Computed values

Task: estimate the HSE06+D3(BJ) result for C3H6NSb (space group C2/c) (at 3 GPa).
Answer: calculated minimum direct energy gap 4.164 eV

Task: estimate the optB88-vdW result for CS2 (space group Cmce).
Answer: calculated bandgap 2.82 eV

Q: What does mBJ give for LiLa2FeO6 (space group R-3) (-1.5% uniaxial strain along [0001]) (remark: not the ground state)?
A: The calculated bandgap is 1.42 eV.

Q: What does HSE06 hybrid DFT give for AgZrPd2 (space group P63/mmc)?
A: The DOS within ~0.2 eV of EF is 0.428 states/eV per atom, the polycrystalline shear modulus in the Voigt-Reuss-Hill approximation is 29.96 GPa, the aggregate Young's modulus Y (VRH) is 84.03 GPa, the elastic tensor component C11 is 196.3 GPa, the elastic tensor component C12 is 128.2 GPa and the elastic tensor component C13 is 107.3 GPa.

Q: What does r2SCAN meta-GGA give for Rh2Cu7 (space group Fmmm)?
A: The DOS within ~0.2 eV of EF is 0.659 states/eV per atom, the polycrystalline shear modulus in the Voigt-Reuss-Hill approximation is 55.74 GPa, the aggregate Young's modulus Y (VRH) is 151.9 GPa, the VRH Poisson's ratio is 0.362, the longitudinal wave velocity of the polycrystalline aggregate is 5.092 km s⁻¹ and the aggregate shear-wave velocity VS is 2.365 km s⁻¹.

Q: What does PET-MAD-S 1.6 (machine-learned potential) give for ZnPb3S3Se (space group Pmmm)?
A: The E_f is -0.59 eV per atom.

Task: estimate the TPSSh result for MgHgTe2 (space group Pmn21) (+1.5% uniaxial strain along [010], other dimensions held).
Answer: calculated minimum direct energy gap 1.227 eV

Q: What does r²SCAN+D3(BJ) give for C24H28N2O4 (space group C2/c) (at 3 GPa)?
A: The a is 24.12 Å, the lattice parameter b is 5.124 Å, the c-axis lattice parameter is 17.68 Å, the calculated density is 1.513 g/cc, the average nearest-neighbor distance ⟨dNN⟩ is 1.144 Å and the minimum distance from H to its nearest neighbors is 1.026 Å.
In experiments on C24H28N2O4 (C2/c), a = 25.558, b = 5.754, c = 18.256 Å (single crystal, 173 K, single-crystal X-ray diffraction, on the paper's own axes).